Simulation summary

PBEsol predicts that NbTaScLuO8 (P2, no. 3) (+4.5% biaxial strain in the (010) plane, other dimensions held) has a hole effective mass (harmonic mean over directions) of 1.931 m0, a strain energy per atom of 57.19 meV atom⁻¹ and a half-trace of the in-plane stress tensor (compression negative) of 16.04 GPa.

MACE-MPA-0 (machine-learned potential) predicts that L12 InLa3 (Pm-3m, no. 221) (+2% biaxial strain in the (110) plane) has a volume per atom of 33.6 Å^3/atom. In the lab, unstrained InLa3 (Pm-3m) shows a volume of 32.88 Å³/atom (diffraction).

optB88-vdW predicts that SnZrHf2Se8 (I-42m, no. 121) has a conduction-band effective mass of 0.62 m0.

PBE predicts that NiZn (R-3m) has an average DOS within approximately ±0.2 eV of the Fermi level of 0.758 states/eV per atom, an average Fermi velocity of 4.208 10⁵ m/s and a total energy with respect to the P4/mmm structure of 113.4 meV atom⁻¹.

LDA predicts that GeSiN2O (Cm, no. 8) (+2% uniaxial strain along [010]) (remark: doubtful) has a hole effective mass (harmonic mean over directions) of 2.422 m0.

PET-OMat-S (machine-learned potential) predicts that SnInPt (P-4m2, no. 115) has a Hill-averaged shear modulus GH of 25.15 GPa, a Young's modulus (Voigt–Reuss–Hill average) of 69.00 GPa, a maximum zone-centre vibrational frequency of the computational cell of 157.1 cm^-1, a ΔE relative to the Pmmn configuration of 0.569 meV atom⁻¹, a polycrystalline Poisson's ratio ν (Hill average) of 0.371 and a polycrystalline longitudinal sound velocity of 3.442 km s⁻¹.

GFN1-xTB (tight binding) predicts that zinc-blende carborundum has a compression modulus of 205 GPa. As measured, it has a bulk modulus of 220 GPa (β).

TPSS predicts that CoRuSi2 (P4/mmm, no. 123) has a volume per atom of 11.5 Å^3/atom.

SevenNet-l3i5 (machine-learned potential) predicts that Cr4S3Se3 (R3, no. 146) (+1.6% uniaxial strain along [0001]) has a strain energy per atom of 0.751 meV atom⁻¹ and a uniaxial stress (+ tensile, − compressive) of 0.824 GPa.

PBE gives GeSi5N8 (Pm) (-1.6% uniaxial strain along [100]) a volume per atom of 10.9 Å^3/atom.

revPBE gives GaIn3P4 (Cmmm, no. 65) an average DOS within approximately ±0.2 eV of the Fermi level of 0.517 states/eV per atom.

PBEsol predicts that Hf5Ti3N8 (C2/m) (+1.8% shear strain between [010] and [001]) has an average DOS within approximately ±0.4 eV of the Fermi level of 0.361 states/eV per atom, a strain energy per atom of 1.843 meV atom⁻¹ and a shearing stress of 3.136 GPa.

rev-vdW-DF2 gives ReSTe (P63mc) (on the lattice of WSTe) an average DOS within approximately ±0.2 eV of the Fermi level of 0.791 states/eV per atom.

PBEsol gives ZnMnS2 (Cm, no. 8) (+2% biaxial strain in the (010) plane, other dimensions held) a maximum local spin moment of 4.057 μB, a strain energy per atom of 7.151 meV atom⁻¹ and a half-trace of the in-plane stress tensor (compression negative) of 2.971 GPa.

GW (G₀W₀@PBE) predicts that rhombohedral barium titanium oxide has a calculated direct gap Eg,dir of 4.257 eV. When BaTiO3 (P4mm) is measured, the smallest direct gap is 3.05 eV (298 K, optical absorption).

PBEsol predicts that ErSi2 (P6/mmm) has an a-axis length of 4.025 Å, a cell length c of 3.803 Å, a volumetric mass density of 6.953 g/cc, an average nearest-neighbour interatomic distance of 2.550 Å, a minimum distance from Si to its nearest neighbors of 2.324 Å and a longest center-to-vertex distance in the Si coordination polyhedron of 2.324 Å. Measurements on ErSi2 (P6/mmm) find a = 3.78 Å (hexagonal) and a density of 7.257 g/cm³ (X-ray).

PBE+U gives AlRuY2O6 (Fm-3m, no. 225) (at 20 GPa) an average DOS within approximately ±0.2 eV of the Fermi level of 0.343 states/eV per atom.

revPBE gives MgFeTe2 (P-4m2) (remark: not the ground state) an elastic stiffness constant C12 of 20.48 GPa, an elastic stiffness constant C13 of 32.68 GPa, an elastic stiffness constant C33 of 48.77 GPa, an elastic stiffness constant C44 of 18.35 GPa, a maximum local spin moment of 3.576 μB and a polycrystalline Poisson's ratio ν (Hill average) of 0.343.

LDA predicts that zinc-blende BP (F-43m) has a polycrystalline Poisson's ratio ν (Hill average) of 0.137, an empirical Vickers hardness estimate of 24.42 GPa, a polycrystalline longitudinal sound velocity of 11.31 km s⁻¹, a polycrystalline shear wave velocity of 7.335 km s⁻¹ and a Debye temperature (elastic) of 1060 K. Measurements on it find a Poisson's ratio of 0.19, a microindentation hardness of 37 GPa (sphalerite, low-temperature form) and a Debye temperature of 980 K (sphalerite, approximate).

PBEsol gives lead titanium oxide (PbTiO3) (R3m, no. 160) a hole effective mass (harmonic mean over directions) of 0.566 m0.

PBEsol predicts that Hf3Si3N8 (Pm) has a conduction-band effective mass of 0.68 m0.

PBE+U predicts that CoMgNa2F6 (P4/mmm, no. 123) has a maximum local spin moment of 2.750 μB.

PBE gives CuBiBr4 (Cmmm) (remark: doubtful) a hole effective mass (harmonic mean over directions) of 1.305 m0.

PBEsol predicts that Nb2TiCN2 (Imm2, no. 44) (+2.25% uniaxial strain along [001], other dimensions held) has an average DOS within approximately ±0.2 eV of the Fermi level of 0.351 states/eV per atom, a strain energy per atom of 7.785 meV atom⁻¹ and a uniaxial stress (+ tensile, − compressive) of 10.58 GPa.

PET-OMat-S (machine-learned potential) predicts that Al5Cu2Ni3 (P4/mmm, no. 123) (+3% uniaxial strain along [110]) has a volume per atom of 12.6 Å^3/atom.

EAM (force field) predicts that Al2CuNi (P4/mmm, no. 123) (remark: doubtful: it relaxed to a cell whose proportions differ from the given one's by over 8%) has a lowest zone-center optical phonon frequency (negative if imaginary) of -80.47 cm^-1.

PBEsol predicts that Mo5Nb (Cmmm, no. 65) has an a-axis length of 3.150 Å, a unit-cell parameter b of 4.471 Å, a cell length c of 13.35 Å, a volumetric mass density of 10.12 g/cc, an average nearest-neighbour interatomic distance of 2.700 Å and a minimum distance from Mo to its nearest neighbors of 2.691 Å.

PBEsol gives Al3Ga2P4As (R3m, no. 160) a calculated direct gap Eg,dir of 1.500 eV.

PBE+D3(BJ) gives SmSI-type hafnium chloronitride (+0.5% biaxial strain in the (0001) plane) a strain energy per atom of 0.621 meV atom⁻¹ and a half-trace of the in-plane stress tensor (compression negative) of 1.284 GPa.

PBE+D3(BJ) predicts that Mo3WTe8 (Pm, no. 6) (+2% uniaxial strain along [010]) has an a-axis length of 6.279 Å, a unit-cell parameter b of 3.545 Å, a cell length c of 13.25 Å, a volumetric mass density of 8.407 g/cc, an average nearest-neighbour interatomic distance of 2.738 Å and a minimum distance from Mo to its nearest neighbors of 2.702 Å.

PET-OMAD-S (machine-learned potential) predicts that NbTaP2 (P3m1, no. 156) has a volume per atom of 16.0 Å^3/atom.

r2SCAN predicts that silver monoxide (AgO) (P4_2/mmc, no. 131) has a Debye temperature (elastic) of 150.7 K.